{"formula": "CuGe₂IrLa(100)", "sg": "I4̄m2", "case": "4.2 Å thick film", "xc": "PBEsol", "E_surf [J/m^2]": 1.21}
{"formula": "Ti3Cr2N5", "sg": "Immm", "case": "(001) surface, 7.3 Å film", "xc": "PBEsol", "magnetic moment per atom [μB/atom]": 0.43}
{"formula": "AuCa₂Cu", "sg": "P4/mmm", "case": "substitutional Ag impurity at the Cu site (Ag_{Cu}), 1-in-8 replacement", "xc": "PBEsol", "density of electronic states g(E) within roughly 0.4 eV on either side of the Fermi level [states/eV per atom]": 0.629}
{"formula": "Co₄Ir", "sg": "I4/m", "xc": "PET-OMat-S (machine-learned potential)", "formation enthalpy [eV atom⁻¹]": 0.04}
{"formula": "CdSTe₂Zn₂", "sg": "I4̄m2", "xc": "HSE06", "calculated electronic band gap [eV]": 1.70}
{"formula": "MoSi2-type Ti2Pd", "sg": "I4/mmm", "xc": "optB88-vdW", "density of electronic states g(E) within roughly 0.4 eV on either side of the Fermi level [states/eV per atom]": 0.801}
{"formula": "ordered BeZnS₁.₆Te₀.₄", "sg": "Cm", "case": "substitutional Au impurity at the Zn site (Au_{Zn}) (site 3 of 5), 1-in-10 replacement", "xc": "RS-DDH", "calculated HOMO-LUMO energy gap ΔEHL [eV]": 0.000}
{"formula": "cubic BaO₃Zr", "case": "substitutional Cr impurity at the Zr site (Cr_{Zr}), 1-in-8 replacement", "xc": "r2SCAN", "remark": "doubtful: the run may have ended in a false, metastable or unconverged electronic or spin state", "calculated maximum gap around the Fermi energy [eV]": 2.472, "calculated HOMO-LUMO energy gap ΔEHL [eV]": 0.000, "measured": "undoped BaO3Zr (cubic perovskite, Pm-3m): band gap = 4.74 eV (UV-visible transmittance)"}